DSH run on ScAgOSe [P4/nmm] finished: computed VBM–CBM gap = 2.1 eV
HSE run on CsTmTe2 [R-3m] (remark: doubtful) finished: computed VBM–CBM gap = 1.4 eV
r²SCAN run on KTiTe2 [R3m] finished: computed VBM–CBM gap = 0.3 eV
HSE run on TiSSe [C2], I212121 order finished: computed VBM–CBM gap = 1.8 eV
HSE run on Bi3Be4Cs [P4/mmm] finished: computed VBM–CBM gap = 0.2 eV
r²SCAN run on Ge3Sn4C5 [P3m1] finished: computed VBM–CBM gap = 0.0 eV
DSH run on CsKTi2O12I2 [C2] finished: computed VBM–CBM gap = 5.7 eV
AM05 run on ZnNiFe2C [P4/mmm], 120° spiral spin structure finished: computed VBM–CBM gap = 0.0 eV
GGA-PBEsol run on RuPdAs [F-43m], on the lattice of RuPdP finished: computed VBM–CBM gap = 0.0 eV
GGA-PBEsol run on 33R-SiC [R3m], (10-10) plane strained biaxially by +2.4% finished: computed VBM–CBM gap = 1.5 eV [experiment: unstrained SiC (33R, R3m): band gap = 3.0 eV]
DSH run on CO2 [P4_2/mnm], under an applied pressure of 2 GPa finished: computed VBM–CBM gap = 11.6 eV
DSH run on ZnMgSrF6 [P312], (0001) plane strained biaxially by -0.5% finished: computed VBM–CBM gap = 11.9 eV
SCAN run on Y6As2SbBi3 [C2/m], -4.5% uniaxial strain parallel to [100] finished: computed VBM–CBM gap = 0.0 eV
HSE run on SnAu2MgSe4 [I-4] finished: computed VBM–CBM gap = 0.3 eV
HSE run on La2MgSrO5 [Immm] finished: computed VBM–CBM gap = 4.3 eV
HSE run on Ir13Fe3 [Amm2] finished: computed VBM–CBM gap = 0.0 eV
DFT-LDA run on Al2W3Ti3C4 [P3m1], +1.6% uniaxial strain parallel to [0001] finished: computed VBM–CBM gap = 0.0 eV
GGA-PBEsol run on SnGe6Se3S2Te2 [Imm2], under an applied pressure of 4 GPa finished: computed VBM–CBM gap = 0.0 eV
MS1 run on Al2TaTi3N2 [P-3m1] finished: computed VBM–CBM gap = 0.0 eV
SCAN run on NbGeO4 [Cmmm], (001) plane strained biaxially by -2% finished: computed VBM–CBM gap = 0.0 eV
GGA-PBEsol run on Mn4TiTaB2 [Amm2] finished: computed VBM–CBM gap = 0.0 eV
GGA-PBEsol run on rock-salt CdS [Fm-3m], -4.5% biaxial strain in the (110) plane finished: computed VBM–CBM gap = 0.0 eV [experiment: unstrained CdS (P63mc): band gap = 2.4 eV (295 K)]
r²SCAN run on CaMg2Ir [Cmcm], -0.5% biaxial strain in the (001) plane finished: computed VBM–CBM gap = 0.0 eV
HSE12s run on Al4NiPtAgIr [Pmmm] finished: computed VBM–CBM gap = 0.0 eV
MS0 run on BiIn2Pd4Zr4Sb [I-4], +1.5% (001) biaxial strain, out-of-plane dimension fixed finished: computed VBM–CBM gap = 0.5 eV
DFT-LDA run on Ni3Te4 [C2/m], with the lattice vectors of Sn3Te4 finished: computed VBM–CBM gap = 0.0 eV
ωB97X run on Bi2Ca2Sr2Se [I4/mmm] finished: computed VBM–CBM gap = 4.3 eV
HSE run on GeAs2Te4 [R-3m] finished: computed VBM–CBM gap = 0.5 eV
r²SCAN run on SrPb3 [R-3m] finished: computed VBM–CBM gap = 0.0 eV [experiment: SrPb3 (Pm-3m): band gap = 0 eV (a metal, no gap)]
HSE run on BiRuNaSbO6 [R3], (0001) plane strained biaxially by -1.2% finished: computed VBM–CBM gap = 0.0 eV
PBEsol+SOC run on Ni3FeCo2 [P4/mmm] finished: computed VBM–CBM gap = 0.0 eV
evGW0@r2SCAN run on SiSn [F-43m], +0.75% biaxial strain in the (111) plane finished: computed VBM–CBM gap = 1.0 eV